Computed values

According to GGA-PBEsol, NaAgH2O2 [P21212] (+3% uniaxial strain along [100]) (remark: doubtful: the differences between the cells may be largely numerical noise or rounding) has a hole mass (harmonic mean over directions) of 1.462 m_e.

At the GW (G0W0 from PBE) level, HfO2 [P42/nmc] (+2% biaxial strain in the (001) plane, other dimensions held) shows a computed smallest direct gap of 5.930 eV. Experimentally, unstrained HfO2 (monoclinic, P21/c) has a smallest direct gap of 5.61 eV (powder, 300 K, diffuse reflectance).

According to r²SCAN, rhombohedral Li4Co3TeO8 [R-3m, #166] has a largest spin moment on one atom of 2.660 μB.

According to GGA-PBE, hexagonal NbMo3N4 [P-6m2, #187] (+2% biaxial strain in the (10-10) plane) has a computed band gap of 0.0 eV.

At the HSE06@PBE level, trigonal Pb2Bi2Se5 [P-3m1, #164] (-1% biaxial strain in the (0001) plane) shows a computed smallest direct gap of 0.811 eV.

At the HSE06@PBE level, monoclinic ordered InP0.75As0.25 [Cm, #8] shows a computed band gap of 1.0 eV.

At the GGA-PBEsol level, trigonal lithium zirconium nitride (Li2ZrN2) [P-3m1, #164] (+1.5% uniaxial strain along [11-20]) shows a static dielectric constant of 36.

At the r²SCAN+D3(BJ) level, orthorhombic MgCdZn2O4 [Amm2, #38] (-0.75% uniaxial strain along [010]) shows a volume of 13 Å³/atom.

At the revTPSS level, Mg4SnSiO8 [P3m1] (+1.5% uniaxial strain along [0001]) shows a hole mass (harmonic mean over directions) of 3.409 m_e, an energy relative to the unstrained cell of 1.953 meV/atom and a uniaxial stress, positive in tension of 3.979 GPa.

At the GGA-PBEsol level, trigonal ordered Ga0.75Al0.25P [P3m1, #156] shows a density of 3.703 g/cm³, a mean distance to the nearest neighbour of 2.355 Å, a lattice constant a of 3.839 Å, a lattice constant c of 25.30 Å and a mean distance from the P site to its 4 nearest neighbours of 2.358 Å.

At the LDA level, CoCuNiSn [F-43m] (remark: doubtful: it includes the strain energy of another functional's geometry) shows a formation energy of 0.1 eV/atom.

According to r²SCAN+rVV10, LiGaGe-type lithium zinc antimonide (at 3 GPa) has an electron effective mass of 0.32 m_e.

At the GGA-PBEsol level, tetragonal VNbO4 [P-4m2, #115] shows a formation energy of -2.5 eV/atom.

At the LDA level, cubic ordered AcZn0.5Hg0.5 [Fm-3m, #225] shows a volume of 29 Å³/atom.

At the rev-vdW-DF2+U level, rhombohedral TiCr3O6 [R3, #146] (remark: doubtful) shows a magnetic moment of 0.2 μB/atom.

At the LDA level, hexagonal cobalt monogermanide (CoGe) [P63/mmc, #194] shows a volume of 15 Å³/atom.

At the GGA-PBEsol level, trigonal ordered Si1.5Ge0.5C [P3m1, #156] (at 20 GPa) shows a change in volume of -10.81 %.

At the GGA-PBE level, alpha-manganese telluride (-3% biaxial strain in the (0001) plane) shows a largest spin moment on one atom of 4.062 μB, an energy relative to the unstrained cell of 11.19 meV/atom, a mean in-plane stress, positive in tension of -2.477 GPa and a mean Fermi velocity of 3.502 10⁵ m/s. Measurements on unstrained MnTe (NiAs type, P63/mmc) find an ordered moment of 5 μB (for Mn).

At the PBE+D3 level, SiO2 [P6322] (-0.75% biaxial strain in the (11-20) plane) shows a hole mass (harmonic mean over directions) of 1.716 m_e.

According to r²SCAN, rutile niobium dioxide [P42/mnm, #136] has a lattice constant a of 4.943 Å, a lattice constant c of 2.891 Å, a density of 5.873 g/cm³ and a mean distance to the nearest neighbour of 2.005 Å. Experimentally, it has a = 4.84, c = 2.99 Å (rutile type, powder) and a density of 5.9 g/cm³ (rutile type).

According to GFN1-xTB (tight binding), wurtzite copper(I) iodide [P63mc, #186] has an elastic constant C33 of 90.55 GPa, an elastic constant C44 of 15.01 GPa, a Poisson's ratio (Hill average) of 0.351, a longitudinal speed of sound in a polycrystal of 3.806 km/s, a transverse speed of sound in a polycrystal of 1.823 km/s and an elastic Debye temperature of 197.1 K. In the lab, CuI (zincblende, F-43m) shows a longitudinal speed of sound of 2.797 km/s (single crystal, 300 K, Hill average of single-crystal constants, ultrasonic pulse) and a Debye temperature of 181 K.

At the PBE+D3(BJ) level, trigonal WReS2Se2 [P3m1, #156] shows a formation energy of -0.5 eV/atom.

At the vdW-DF-cx level, monoclinic manganese(II) chloride (MnCl2) [C2/m, #12] shows a volume of 21 Å³/atom.

According to r²SCAN, BaCa2Fe6O12 [P-6] has a magnetic moment of 0.0 μB/atom.